First-principles data

Pa2BaO6 (space group Pnma)
functional: r2SCAN
mean atomic volume: 17 A^3/atom

TaNbO5 (space group Cm)
functional: r²SCAN+rVV10
bulk modulus: 194 GPa

Ca10As2S7 (space group C2/m)
functional: r2SCAN
mean atomic volume: 25 A^3/atom

C51O (space group R3)
functional: HSEsol
calculated E_gap: 1.7 eV

Ir2RuPdTe8 (space group P-1)
functional: r²SCAN+rVV10
shear modulus: 48 GPa
Young's modulus: 123 GPa

Bi2LiNaSe4 (space group P2/m)
functional: r²SCAN+rVV10
shear modulus: 25 GPa
Young's modulus: 63 GPa

(0 0 1)-oriented AlFeMn2C surface (space group P4/mmm)
functional: RPBE
ΔE_H (RPBE): -0.27 eV

CuAg15B16O32 (space group P1)
functional: r²SCANh
calculated E_gap: 2.4 eV

NH6Mg3AlSi3O12 (space group P21)
functional: a hybrid's calculation of manganese's light (HSE06 ΔSCF on r²SCAN+U's structure, scaled to measurement)
luminescence energy of divalent manganese: 1.65 eV

Sc7GaAs8O32 (space group C2/m), neutral oxygen vacancy, O-rich limit
functional: r2SCAN
defect formation enthalpy ΔHf: 2.3 eV

Pt8Ge5As3S8 (space group P1)
functional: r2SCAN
net spin moment: 0.0 μ_B/atom

Ru4Cr4La7SrO24 (space group P1)
functional: r2SCAN
formation energy: -2.7 eV/atom

CaSb2O4 (space group P21/m)
functional: r2SCAN
calculated E_gap: 3.1 eV

(1 0 -2)-oriented HfY11Ge6Se6 surface (space group C2)
functional: r2SCAN
remark: on (10−2), next to Ge, Hf and Y
r²SCAN co-adsorption energy of adjacent H2 fragments: 0.09 eV

NdAgO2 (space group R-3m)
functional: r2SCAN
formation energy: -2.3 eV/atom

HgAl2O4 (space group Fd-3m)
functional: DD-r²SCANH with spin-orbit coupling
excess of the smallest direct bandgap over the fundamental bandgap at the DD-r2SCANH level: 0.00 eV

VCo2Si (space group Fm-3m)
functional: r2SCAN
bulk modulus: 242 GPa

NiPrGe2 (space group Cmcm)
functional: r2SCAN
bulk modulus: 104 GPa

Nb2KO4 (space group Pmmn)
functional: r2SCAN
formation energy: -2.6 eV/atom

gurimite (V2Ba3O8)
functional: r²SCAN+U
shear modulus: 35 GPa
Young's modulus: 92 GPa

Ag8GeS6 (space group Pna21), (011) surface
functional: r2SCAN
specific surface energy: 0.4 J/m²

CuSbP2O8 (space group C2/m)
functional: r2SCAN
formation energy: -1.8 eV/atom

Ta2Hf4La3RbTe2O24 (space group P-3), face: (1 0 4)
functional: r2SCAN
weighted surface energy γ̄ (Wulff shape): 0.60 J/m²
proportion of the equilibrium particle surface occupied by the dominant facet type: 56 %
flatness of the minimum-surface-energy crystal shape: 3.35
crystal elongation from the Wulff construction: 1
energy of formation for a particle 5 nanometres in size: -2.918 eV/atom
contribution of {104} to the surface area of the equilibrium crystal shape (ECS): 35 %

MgZr8Al2Pb3SnN4 (space group Pm)
functional: r2SCAN
mean atomic volume: 19 A^3/atom

PdLu6Ge2Si8 (space group Pmm2)
functional: r2SCAN
mean atomic volume: 19 A^3/atom

(0 1 0)-oriented ThSc8Ca3O16 surface (space group Pmn21)
functional: r2SCAN
work function: 3.1 eV

Be2ZrScSi2 (space group P-3m1)
functional: r2SCAN
bulk modulus: 123 GPa

PdMo (space group P4/nmm), NSP calculation
functional: r2SCAN
crystallographic density Dx: 11.10 g/cm3
atomisation energy per atom: 4.88 eV/atom
density of states at the Fermi energy: 0.659 per eV per atom

Cd(OH)F (space group Pnma)
functional: r²SCAN+rVV10
crystallographic density Dx: 5.25 g/cm3
signed distance to the hull of all other phases (positive above): 35 meV/atom
atomisation energy per atom: 3.54 eV/atom

Mo2ZrO8 (space group C2/c)
functional: HSE06
formation energy: -2.4 eV/atom

WO3 (space group P6mm)
functional: r2SCAN
electronic part of the relative permittivity at the r²SCAN level: 5.01
observed: WO3 (P21/c): electronic permittivity 5 (300 K)

MgGeB2O6 (space group R-3), compare: mixture
functional: PBEsol against the same mixture relaxed again
ΔE vs. competing-phase mixture (PBEsol): 6 meV/atom